Calculated properties

- monoclinic ordered GeSe0.75Te0.25 (space group Pm, No. 6): GW (G0W0@r2SCAN) computed minimum vertical band gap 1.022 eV
- Rb6O2ClBr (space group Cmmm): DD-PBE0 computed minimum vertical band gap 2.965 eV
- cubic barium zinc tungstate (Ba2ZnWO6) (space group Fm-3m, No. 225): PBEsol computed minimum vertical band gap 3.122 eV
- tetragonal InAl4PSb4 (space group I-4, No. 82), at p = 1 GPa: GW (G0W0@HSE06) computed minimum vertical band gap 2.150 eV
- MgZn3Cd6S2Te8 (space group P1): PBE0 computed minimum vertical band gap 2.175 eV
- β-PbO (space group Pbcm), -0.8% uniaxial strain along [001]: CAM-B3LYP computed minimum vertical band gap 6.358 eV [measured: unstrained PbO (P4/nmm): smallest direct gap 2.84 eV (300 K, optical absorption)]
- Tl2PdS2 (space group Cmc21), on the lattice of K2PdS2: PBE0 computed minimum vertical band gap 1.521 eV
- defect chalcopyrite CdAl2S4 (space group I-4): GLLB-SC computed minimum vertical band gap 4.859 eV [measured: band gap 3.94 eV (single crystal, 85 K, transmittance and reflectance)]